Simulation summary

With r2SCAN+U, we obtain for beta-manganese dioxide [#136] a largest atomic moment of 2.52 μB, a magnetisation of 0.00 T and a lead of parallel spins over the best other order of -30.4 meV per magnetic atom. As measured, it has an ordered moment of 2.34 μB (rutile, for Mn, neutron scattering).

Calculations on FeB2O4 [#82] with r2SCAN+U yield a volume of 8.5 Å³/atom.

With DFT-r2SCAN, we obtain for CaC2 (calcium carbide) [#71] a density of 2.11 g/cm³ and a cohesive energy of 5.77 eV/atom. When CaC2 (I4/mmm) is measured, the density is 2.22 g/cm³ (specific gravity).

With DFT-r2SCAN, we obtain for MnPdTe2 [P-3m1] a net moment of 0.92 μB/atom.

With DFT-r2SCAN, we obtain for ThBC [#12] a volume of 15.2 Å³/atom.

Calculations on Ag3SbS4 [#121] with DFT-r2SCAN yield an energy of formation of -0.18 eV/atom.

Calculations on AgAlBr4 (silver tetrabromoaluminate) [#112] with r2SCAN+rVV10 yield a net moment of 0.00 μB/atom.

Calculations on CsBeAlAs2 [I-4m2] with r2SCAN+rVV10 yield an energy of formation of -0.63 eV/atom.

With DFT-r2SCAN, we obtain for Li2PtGa [#216] a density of 8.51 g/cm³, a cohesive energy of 3.61 eV/atom and a states at Fermi level of 0.33 per eV per atom.

With DFT-r2SCAN, we obtain for Li2GeAs2 [Ibam] a volume of 21.1 Å³/atom.

With DFT-r2SCAN, we obtain for NiFe2VO6 [#5] a net moment of 0.00 μB/atom.

Calculations on PdAlF5 [#74] (NSP calculation) with r2SCAN+rVV10 yield a volume of 15.1 Å³/atom.

With HSEsol, we obtain for SrCd2P2 [P-3m1] an energy of formation of -0.70 eV/atom.

Calculations on K3Ni2F7 [I4/mmm] with DFT-r2SCAN yield a largest atomic moment of 1.68 μB, a magnetisation of 0.00 T and a lead of parallel spins over the best other order of -95 meV per magnetic atom.

With HSEsol, we obtain for Li2HgCl4 [#121] a calculated band gap of 4.41 eV.

With DFT-r2SCAN, we obtain for RuPS [P21/c] a density of 5.97 g/cm³ and a cohesive energy of 4.99 eV/atom. Measurements on it find a density of 6.04 g/cm³ (arsenopyrite type, 298 K, X-ray density).

Calculations on TaNbS4 [P-6m2] with r2SCAN+rVV10 yield a largest atomic moment of 0.45 μB, a magnetisation of 0.08 T, a size of the spin polarisation at Fermi level of 26 % and a lead of parallel spins over the best other order of -7.5 meV per magnetic atom.

With DFT-r2SCAN, we obtain for Mn3Ga4Si3N10 [#5] an energy of formation of -0.85 eV/atom.

Calculations on Cs3Bi (cesium bismuthide) [#194] with DFT-PBE yield a net moment of 0.00 μB/atom.

Calculations on TlCu3O2 [#164] with DFT-r2SCAN yield a net moment of 0.00 μB/atom.

With PBEsol+DMFT at 1200 K with a fixed double counting, we obtain for ZrFe5 [#216] (double counting: fixed, kelvin: 1200) a magnetic ions' share of the states at the poorer edge of the gap by DMFT, taken as 0 if there is no gap or a wide band sets it of 0.0 %.

Calculations on Ba2InSbO6 [Fm-3m] (no spin) with DFT-r2SCAN yield a calculated least direct gap of 1.66 eV.

Calculations on Cs2CeCl6 (cesium hexachlorocerate(IV)) [#225] with DFT-PBE yield an energy of formation of -2.11 eV/atom. In experiments on Cs2CeCl6 (phase not stated), the formation enthalpy is -1974.1 kJ/mol (298 K).

With vdW-DF3-opt2, we obtain for GeSb4Te4 [#164] a density of 6.39 g/cm³, an energy above competing phases of 7 meV/atom and a states at Fermi level of 0.03 per eV per atom. In the lab, GeSb4Te4 (trigonal) shows a density of 6.507 g/cm³ (calculated from X-ray cell).